DFT (PBE) gives a (111)-oriented surface of bcc iron [Im-3m] (4.9 Å slab) a work function of 3.93 eV. In experiments on it, the work function is 4.81 eV ((111) face).
DFT (PBEsol) predicts that a (10-10)-oriented surface of Rh-Co compound RhCo [R-3m] (6.0 Å slab) has a work function of 4.74 eV.
DFT (PBE) gives a (10-10)-oriented surface of titanium chromium carbide (TiCrC₂) [R-3m] (4.3 Å slab) (remark: doubtful) a work function of 4.23 eV.
optB88-vdW gives a sheet of ordered HfSe₁.₅Te₀.₅ [Cm] (2-layer stack) (remark: doubtful) a work function of 5.14 eV.
DFT (PBE) gives the (110) surface of B2 NiMn [Pm-3m] (8.1 Å film) a work function of 4.38 eV.
WC gives a (11-20)-oriented surface of ordered Sc₀.₇₅In₀.₂₅N [R-3m] (4.8 Å slab) a work function of 3.39 eV.
r2SCAN+D3(BJ) predicts that a (001) film of tantalum disilicide (thickness ~8 Å, Ge replacing the outermost Si atoms) has a work function of 4.18 eV.
DFT (PBE) predicts that a (010)-oriented surface of Cu-Al compound CuAl₃ [R-3m] (4.2 Å slab) has a work function of 4.41 eV.
DFT (PBEsol) predicts that a (010)-oriented surface of W-Mo compound WMo₂ [Fmmm] (6.7 Å slab) has a work function of 4.86 eV.
DFT (PBEsol) gives the (11-20) surface of CeNiAs [P63/mmc] (8.1 Å film) a work function of 3.48 eV.
DFT (PBE) predicts that a (110)-oriented surface of γ-titanium aluminide [P4/mmm] (6.0 Å slab) has a work function of 4.05 eV.
rev-vdW-DF2 predicts that a sheet of GeBiSbTe4 [R3m] (2 layers) (remark: doubtful) has a work function of 5.39 eV.
DFT (PBE) gives a (110) film of LiRuGa2 (about 11 Å thick, with Si for the outermost Ga) a work function of 4.14 eV.
r2SCAN meta-GGA gives a (100)-oriented surface of GeSiW [C2/m] (4.0 Å slab) a work function of 4.56 eV.
DFT (PBE) predicts that a (11-20)-oriented surface of In₂NSb [R3m] (7.8 Å slab) has a work function of 4.16 eV.
DFT (PBEsol) predicts that a (11-20)-oriented surface of Co-Ni compound CoNi [P-6m2] (6.1 Å slab) has a work function of 4.57 eV.
DFT (PBE) gives a (11-20)-oriented surface of Ni-Cu-Al compound NiCuAl [P3m1] (4.0 Å slab) a work function of 4.07 eV.
DFT (PBE) predicts that a (100) film of molybdenum disilicide (thickness ~8 Å, W replacing the outermost Mo atoms) has a work function of 4.94 eV.
r2SCAN+D3(BJ) gives the (100) surface of Sc4InN5 [C2/m] (4.6 Å film) a work function of 3.73 eV.
DFT (PBE) gives a (010)-oriented surface of GeNiPdSi [P2₁/m] (6.9 Å slab) a work function of 4.56 eV.
DFT (PBEsol) gives a (111) film of Li-Zn compound LiZn (thickness ~14 Å, Ga replacing the outermost Zn atoms) a work function of 4.37 eV.
r2SCAN+rVV10 predicts that a (110)-oriented surface of rock salt scandium monosulfide (7.3 Å slab) has a work function of 3.12 eV.
DFT-LDA gives a (110)-oriented surface of Na-Pb compound Na₃Pb₂ [C2/m] (5.1 Å slab) a work function of 2.62 eV.
DFT (PBE) gives a (100)-oriented surface of ordered AlP₀.₆Sb₀.₄ [I-4m2] (6.1 Å slab) a work function of 5.10 eV.